We ran PET-OMAD-S (machine-learned potential) on In$_3$PSb$_2$ (Imm2) (remark: without LO-TO splitting) and found that its highest Γ-point phonon frequency is 299 cm-1.
When Al$_2$InAs$_3$ (P3m1) is calculated with PBEsol (remark: without LO-TO splitting), the highest Γ-point phonon frequency is 363 cm-1.
When PdCa$_2$O$_3$ (Immm) is calculated with PBEsol (remark: without LO-TO splitting), the highest Γ-point phonon frequency is 742 cm-1.
When antifluorite Li$_2$S (+3% shear strain between [110] and [001]) is calculated with revPBE (remark: without LO-TO splitting), the highest Γ-point phonon frequency is 388 cm-1. Experimentally, unstrained Li2S (Fm-3m) has a highest zone-centre phonon of 373 cm⁻¹ (powder, Raman spectroscopy).